DFT results

Th$_2$Mn$_2$In(010) surface (Cmmm) by r2SCAN -> vacuum work function 4.19 eV
Sc2VNiOs4B2 (P4/mbm) by PBEsol -> G 141 GPa, Young's modulus of elasticity 359 GPa
Sr$_5$V$_6$O$_{18}$ (C2/m) by r2SCAN -> bulk modulus 176 GPa
Mn$_2$FeGe (I$\bar{4}$m2) by r2SCAN -> largest site-resolved magnetic moment 3.53 μ_B, magnetisation μ$_{0M}$ 0.35 T, Fermi-level spin polarization magnitude 18 %, ferromagnetic stabilization energy relative to the lowest competing magnetic order -80.9 meV per magnetic atom
KNb$_2$Fe$_4$P$_4$ (I4/mmm) by r2SCAN -> E$_f$ -0.59 eV per atom
NaInS2 (R-3m) by HSE06 -> theoretical band gap 2.83 eV [experiment: band gap 2.3 eV]
Fe$_5$Co$_2$Al$_7$ (P2/m) by r2SCAN -> G 98 GPa, Young's modulus of elasticity 241 GPa
MgFeIr$_2$(110) surface (Fm$\bar{3}$m) by r2SCAN -> surface energy σ 2.23 J m-2
BiGeNbSe$_6$ (P1) by r2SCAN+rVV10 -> average volume per atom 27.8 Å³ per atom
tetragonal Mn$_2$RhSn by r2SCAN -> E$_f$ -0.35 eV per atom
Zn$_2$In$_2$Se$_5$ (C2) by r2SCAN+rVV10 -> average volume per atom 25.9 Å³ per atom
CaGa$_2$WTe$_6$ (P1) by r2SCAN -> ρ$_{calc}$ 5.73 g/cm3, decomposition energy (negative if stable) 94 meV per atom, E$_{coh}$ 3.47 eV per atom, density of states at the Fermi energy 0.09 per eV per atom
La$_2$AlCr$_2$N$_5$ (P2$_1$/c) by r2SCAN -> ρ$_{calc}$ 5.87 g/cm3, decomposition energy (negative if stable) 97 meV per atom, E$_{coh}$ 5.43 eV per atom, density of states at the Fermi energy 0.13 per eV per atom
Ag$_5$AlS$_4$ (Ama2) by r2SCAN+rVV10 -> net magnetization 0.00 μB/atom
zirconium monogermanide (Cmcm) by r2SCAN -> ρ$_{calc}$ 7.25 g/cm3, decomposition energy (negative if stable) 12 meV per atom, E$_{coh}$ 5.65 eV per atom, density of states at the Fermi energy 0.29 per eV per atom
Nb$_2$MoO$_6$ (P2$_1$/c) by r2SCAN -> E$_f$ -2.54 eV per atom
La$_2$YB$_3$N$_6$ (P$\bar{1}$) by r2SCAN+rVV10 -> average volume per atom 12.0 Å³ per atom
In$_2$HfO$_5$ (P2$_1$/c) by r2SCAN -> ρ$_{calc}$ 7.99 g/cm3, E$_{coh}$ 5.64 eV per atom
ZrCoRh$_2$ (P4/mmm) by PBEsol -> E$_f$ -0.51 eV per atom
Mg$_2$InRuO$_6$ (R3) by HSE06 -> theoretical smallest valence-to-conduction band separation at the same k-point 2.75 eV
RhSbO$_4$ (I4$_1$md) by r2SCANh -> net magnetization 0.00 μB/atom
AgPb2O4 (R-3m) by r2SCAN -> ρ$_{calc}$ 8.57 g/cm3, decomposition energy (negative if stable) 84 meV per atom, E$_{coh}$ 3.61 eV per atom
Y2PtPS (P63/mmc), no spin by r2SCAN+rVV10 -> E$_f$ -1.85 eV per atom
Mo2Si2O7 (Fdd2) by r2SCAN+U -> G 73 GPa, Young's modulus of elasticity 191 GPa
In$_2$IrO$_5$ (R$\bar{3}$m) by r2SCAN -> E$_f$ -1.23 eV per atom
Y$_2$Te$_2$S (R$\bar{3}$m) by r2SCAN+rVV10 -> average volume per atom 30.4 Å³ per atom
cristobalite-type boron orthophosphate (I$\bar{4}$) by r2SCAN -> theoretical band gap 8.26 eV
Li$_6$Cd$_2$O$_2$(O$_2$)$_3$ (R3m) by r2SCAN+rVV10 -> E$_f$ -1.43 eV per atom
dimagnesium silicate (P1) by r2SCAN -> bulk modulus 35 GPa [experiment: Mg2SiO4 (Pnma): bulk modulus 128.8 GPa (ultrasonic)]
SnGeSb$_2$ (Cm), without spin polarization by r2SCAN+rVV10 -> ρ$_{calc}$ 5.92 g/cm3, E$_{coh}$ 3.25 eV per atom
Ga$_2$Sn$_2$O$_5$ (Ccc2) by r2SCAN+rVV10 -> E$_f$ -1.73 eV per atom
NaBiO$_2$ (R$\bar{3}$m) by r2SCAN+rVV10 -> ρ$_{calc}$ 7.41 g/cm3, E$_{coh}$ 3.74 eV per atom